Simulation summary

r²SCAN shifted to the HSE06 gap run on Ag2Sc2US6 (space group C2/m, no. 12) finished: calculated blueshift of the absorption onset from the bandgap = 0.16 eV, optical absorption edge at 10 μm⁻¹ (direct transitions only) = 3.58 eV, linear absorption coefficient (direct transitions, 589 nm) = 0.00 per μm, photovoltaic efficiency limit of a 0.5 μm film from direct optical transitions = 9.4 %
r²SCAN+rVV10 run on Cs3BAs2 (space group C2/c, no. 15) finished: electron band mass = 0.64 m_e
r²SCAN+rVV10 run on Tl3SBr (space group C2/m, no. 12) finished: energy above hull (E_hull) = 59 meV atom⁻¹, E_coh = 2.90 eV atom⁻¹, mass per unit volume = 7.68 g/cm³, formation energy per atom including spin-orbit coupling = -0.505 eV atom⁻¹
r²SCAN run on MgTa2B6 (space group P6/mmm) finished: mean interband ε″ (800–2500 nm) = 30
r²SCAN run on Ca2SnN (space group Cmcm, no. 63) finished: 450 nm reflectance = 38 %, 550 nm reflectance = 49 %, 633 nm reflectance = 51 %, 650 nm reflectance = 51 %
HSE run on MnPa6Cl15 (space group Fmm2) finished: max. abs. magnetic moment per Mn atom (within atomic spheres) = 1.66 μ_B, max. abs. magnetic moment per Pa atom (within atomic spheres) = 1.04 μ_B
r²SCAN run on LaRh3Ge2 (space group Imma, no. 74) finished: zz component of the La electric-field-gradient tensor in its principal axis system = 14.5 ×10²¹ V/m², η of the EFG at La = 0.24, modulus of the lanthanum nuclear quadrupole coupling e²Qq/h = 72.0 MHz, highest La NQR frequency = 15.3 MHz, zz component of the Ge electric-field-gradient tensor in its principal axis system = -7.90 ×10²¹ V/m², η of the EFG at Ge = 0.89
r²SCAN+rVV10 run on FrCuUSe3 (space group Cmcm) finished: effective mass of holes in the c direction = 3.5 m_e, hole eff. mass (a direction) = 4.8 m_e
r²SCAN run on Ba3CaPa2O9 (space group P-3m1, no. 164) finished: minimum Pa–O interatomic distance = 2.11 angstrom, minimum Ca–O interatomic distance = 2.29 angstrom, minimum Ba–O interatomic distance = 2.99 angstrom
r²SCAN run on SrAu2InGa (space group I-4m2, no. 119) finished: modulus of elasticity in shear = 19.0 GPa, Young's modulus (Y) = 52.2 GPa, Poisson ratio = 0.38, mass per unit volume = 9.48 g/cm³, K = 69.5 GPa, elastic anisotropy index Aᵁ = 0.48
HSE run on CaCu4Sb2 (space group R-3m, no. 166) finished: calculated band gap in the presence of spin-orbit coupling = 0.00 eV
HSE run on LiFeI4 (space group P-42c, no. 112) finished: calculated band gap = 2.21 eV
r²SCAN run on Ca2Ta2O7 (space group Cmc2_1, no. 36) finished: calculated minimum direct energy gap = 3.74 eV, calculated band gap in the presence of spin-orbit coupling = 3.56 eV
r²SCAN run on Sr2PtIrN2 (space group Pmmm, no. 47) finished: second-order elastic constant C11 = 389 GPa, second-order elastic constant C12 = 57.6 GPa, second-order elastic constant C13 = 43.6 GPa, second-order elastic constant C22 = 313 GPa, second-order elastic constant C23 = 56.6 GPa, second-order elastic constant C33 = 126 GPa
r²SCAN+rVV10 run on CuZr4Te8 (space group F-43m, no. 216) finished: imaginary part of the interband dielectric function at 3 eV = 5.5, imaginary part of the interband dielectric function at 5 eV = 9.9
r²SCAN run on Zr2RhPt (space group Amm2, no. 38) finished: density of states at the Fermi level = 0.73 per eV per atom
r²SCAN run on Li2SO4·H2O (space group P2_1, no. 4) finished: K/μ = 1.53, speed of longitudinal sound waves = 5.26 km/s, shear wave velocity = 3.11 km/s, Debye sound velocity v_D = 3.44 km/s, Debye temp. = 472 K, lower limit of lattice thermal conductivity = 1.4 W m-1 K-1; vs expt.: longitudinal speed of sound 5.45 km/s (single crystal, thickness direction of transducer element)
HSE run on Sr4O3F2 (space group C2/m) finished: calculated band gap = 4.80 eV
r²SCAN+rVV10 shifted to the HSE06 gap run on C11H9FN2O5 (space group P-1, no. 2) finished: RI at 589 nm (23° from the c axis) = 1.45, n (λ = 589 nm, E nearly ⊥ bc) = 1.87, refractive index at 589 nm for light polarized at 45° to b = 2.07
r²SCAN run on NaAgZrS3 (space group P2_1/m, no. 11) finished: m*_DOS (electrons) = 3.6 m_e, effective density of states in the conduction band at 300 K = 1.7e+20 cm^-3, energy separation between the two lowest conduction bands = 0.11 eV, hole mass = 1.5 m_e, density-of-states mass m_d* for holes = 3.3 m_e, effective density of states in the valence band at 300 K = 1.5e+20 cm^-3
r²SCAN run on SrTiO3 (space group R-3c, no. 167) finished: electron band mass = 0.71 m_e; vs expt.: SrTiO3 (Pm-3m): electron mass 1.5 mₑ (a cyclotron mass, at a low temperature, by quantum oscillations, on electron-doped single crystals)
HSE run on BaZr3O4F6 (space group Fm-3m, no. 225) finished: calculated minimum direct energy gap = 6.24 eV, calculated band gap in the presence of spin-orbit coupling = 6.17 eV
r²SCAN+rVV10 run on BiI2Cl (space group C2/m, no. 12) finished: density-of-states mass m_d* for holes = 1.5 m_e, effective density of states in the valence band at 300 K = 4.7e+19 cm^-3, E(VB) − E(VB−1) = 0.30 eV
r²SCAN+U run on RbNiCr2O8 (space group P-3) finished: mean Bader charge on rubidium atoms = 0.91 e, mean Bader charge on nickel atoms = 1.59 e, mean Bader charge on chromium atoms = 2.20 e, mean Bader charge on oxygen atoms = -0.86 e